Simulation summary

M'-YTaO4 (P2/c)
functional: r2SCAN-L
theoretical band gap: 4.3 eV
observed: band gap = 5.1 eV (powder, absorption edge and luminescence excitation)